First-principles data

According to PBEsol, Ni₆ZnSn [P6̄m2, hexagonal] has a total magnetic moment per atom of 0.12 Bohr magnetons per atom.
At the PET-MAD-S 1.6 (machine-learned potential) level, ordered Mg₀.₅Cd₀.₅Se [P6̄m2, hexagonal] shows a polycrystalline shear modulus in the Voigt-Reuss-Hill approximation of 14.98 GPa, a polycrystalline Young's modulus (Hill) of 41.03 GPa, an elastic stiffness constant C11 of 75.17 GPa, an elastic stiffness constant C12 of 60.54 GPa, an elastic stiffness constant C13 of 33.12 GPa and an elastic stiffness constant C33 of 73.71 GPa.
At the r2SCAN level, CO₂ [C222₁, orthorhombic] (remark: doubtful) shows a directionally averaged hole effective mass (harmonic mean) of 2.290 mₑ.
According to HLE16, HfZr₂S₃Se₃ [Cm, monoclinic] (-0.8% isotropic strain within the (001) plane) has a directionally averaged hole effective mass (harmonic mean) of 0.394 mₑ.
At the PBEsol level, UCoGa [P6̄2m, hexagonal] (+0.8% isotropic strain within the (0001) plane) shows an ε_zz (z normal to the (0001) plane) of -0.751 %.
At the Stillinger-Weber (force field) level, Zn₃CdHgSeTe₄ [Pm, monoclinic] (+3% strain applied along the [010] axis) shows a strain energy per atom of 4.600 meV per atom and a uniaxial normal stress (compression negative) of 1.735 GPa.
According to PBEsol, V₄Zn₄Co [I4/mmm, tetragonal] has a formation enthalpy of -0.02 eV atom⁻¹.
According to HSE06+BSE, YLuH₂O₂S₂ [Pm, monoclinic] (+1.2% isotropic strain within the (001) plane) (remark: doubtful) has a lowest direct exciton binding energy of 0.521 eV.
According to HSE06, NaGaS₂ [I4̄2d, tetragonal] has a calculated band gap of 3.84 eV.
At the WC level, Sr₂LiAuIn₄ [Amm2, orthorhombic] shows a DOS near E_F (about ±0.2 eV) of 0.415 states/eV per atom.
At the TASK level, Rb₂AgRhF₆ [Fm3̄m, cubic] (remark: doubtful) shows a directionally averaged hole effective mass (harmonic mean) of 7.353 mₑ.
According to PBEsol, Sc₆BC [P2/m, monoclinic] (-1.6% isotropic strain within the (001) plane) has an average volume per atom of 19.2 A^3/atom.
According to mBEEF, Mn₃Ge [Pm3̄m, cubic] (+4.5% shear, axes [001] and [110]) has a total magnetic moment per atom of 1.77 Bohr magnetons per atom. When unstrained Mn3Ge (D0_22, I4/mmm) is measured, the saturation moment per atom is 0.23 μB (298 K, composition Mn3.4Ge).
According to PBEsol, Mg3Pt3Zn2 [Immm] (+1% biaxial strain in the (001) plane) has an average volume per atom of 15.2 A^3/atom.
At the AM05 level, WCo₂ [Fd3̄m, cubic] (ferromagnetically ordered) shows a DOS near E_F (about ±0.2 eV) of 1.643 states/eV per atom and a maximum spin magnetic moment on a single atom of 0.000 μ_B.
According to GFN1-xTB (tight binding), 2H-NbS₂ [P6₃/mmc, hexagonal] (2H-type trigonal prismatic starting geometry) (remark: doubtful: it relaxed to a cell whose proportions differ from the given one's by over 8%) has a calculated band gap of 0.00 eV. Measurements on NbS2 (P63/mmc) find a band gap of 0 eV (a metal, no gap).
At the PBEsol level, TiFe₂Ga [Fm3̄m, cubic] shows a mean magnitude of the group velocity on the Fermi surface of 1.992 10⁵ m/s, a spin polarization near the Fermi level of -80.34 % and a maximum spin magnetic moment on a single atom of 0.584 μ_B.
At the AM05 level, RuPdAs [F4̄3m, cubic] (in the unit cell of RuPdP) shows a DOS near E_F (about ±0.2 eV) of 0.362 states/eV per atom and a mean magnitude of the group velocity on the Fermi surface of 7.640 10⁵ m/s.
According to PBEsol, Ca4AsS2Cl [I4/mmm] has a bulk elastic modulus of 51 GPa.
According to HSE06, Au2NbSe [R-3m] has a formation enthalpy of 0.35 eV atom⁻¹.
According to PBEsol, Cu4AgAl5 [P4/mmm] (+1.2% uniaxial strain along [110]) (remark: doubtful: the cells may differ in a second way, such as a distortion that only some of them made, so their differences needn't come from the stated change) has a strain energy per atom of 0.144 meV per atom and a uniaxial normal stress (compression negative) of 0.035 GPa.
According to PBEsol, RbMgAuTe₂ [I4̄m2, tetragonal] has a lowest zone-centre optic mode frequency (negative when imaginary) of 13.28 cm^-1.
According to TASK, Cu₂Ga₄S₆IBr [P1, triclinic] (under an applied pressure of 1.5 GPa) has a calculated band gap of 1.80 eV.
At the LDA level, MgYIr₄ [F4̄3m, cubic] shows a lowest zone-centre optic mode frequency (negative when imaginary) of 41.54 cm^-1.